{"formula": "Be19B2C9", "sg": "R3m", "xc": "r2SCANh", "calculated minimum vertical gap between the valence and conduction bands [eV]": 3.61, "ρ [g/cm3]": 2.49, "E_hull (compound itself excluded from the hull) [meV/atom]": 27}
{"formula": "BiSbF", "sg": "P21/c", "xc": "r2SCAN+rVV10", "net magnetic moment μ [μB/atom]": 0.00}
{"formula": "(11-20) rhombohedral Co1 Fe2 Mn2 surface", "sg": "#160", "xc": "r2SCAN", "work function Φ [eV]": 4.55}
{"formula": "hexagonal chromium diboride", "sg": "#194", "experimental value": "CrB2 (P6/mmm): volume = 7.82 Å³/atom (diffraction)", "xc": "r2SCAN", "volume [Å³/atom]": 7.8}